Computed values

- cubic lithia (Li<sub>2</sub>O) (Fm-3m), +2.4% biaxial strain in the (110) plane: DFT (LDA) cell volume per atom 8.1 A^3/atom [experiment: unstrained Li2O (Fm-3m): volume = 8.22 Å³/atom (diffraction)]
- tetragonal SnSiGe<sub>2</sub> (P-4m2), at 2 GPa: PBEsol on HSE06 bands + SOC hole mobility at 300 K averaged over x, y and z 3371 cm²/(V s), hole drift mobility μ<sub>p</sub> (⊥ c, T = 300 K) 3470 cm²/(V s)
- AgGaSiSe4 (I-4): DFT-PBEsol Θ<sub>D</sub> (elastic) 232.1 K
- orthorhombic CaSn<sub>3</sub>Se<sub>4</sub> (Cmmm): r2SCAN-L calculated band gap 0.00 eV
- Ti2NbB2 (P4/mbm): PET-MAD-S 1.6 (machine-learned potential) lowest zone-centre optic mode frequency (negative when imaginary) 138.6 cm^-1
- orthorhombic MgCd<sub>2</sub>ZnO<sub>4</sub> (Pmm2): PET-MAD-S 1.6+D3(BJ) (machine-learned potential) B<sub>0</sub> 122 GPa
- trigonal HfWTiN<sub>3</sub> (P-3m1), on the lattice of HfZrTiN3: r2SCAN+D3(BJ) density of electronic states g(E) within roughly 0.4 eV on either side of the Fermi level 0.484 states/eV per atom
- tetragonal Mn<sub>2</sub>FePb (P4/mmm): DFT-PBEsol transverse elastic wave velocity in the polycrystal 2.341 km s⁻¹, Θ<sub>D</sub> (elastic) 317.5 K
- rhombohedral MgCd<sub>3</sub>SSe<sub>3</sub> (R3m), +1% biaxial strain in the (0001) plane: DFT-HSE06 ε<sub>zz</sub> (z normal to the (0001) plane) -0.816 %
- cubic RbCaIrH<sub>6</sub> (F-43m): DSH calculated minimum direct energy gap 6.193 eV
- triclinic Ti<sub>5</sub>Mo (P-1): DFT-HSE06 cell volume per atom 16.8 A^3/atom
- rhombohedral double perovskite Ba<sub>2</sub>BiSbO<sub>6</sub>, +2% biaxial strain in the (0001) plane, other dimensions held: DFT-PBEsol ε<sub>s</sub> 40.5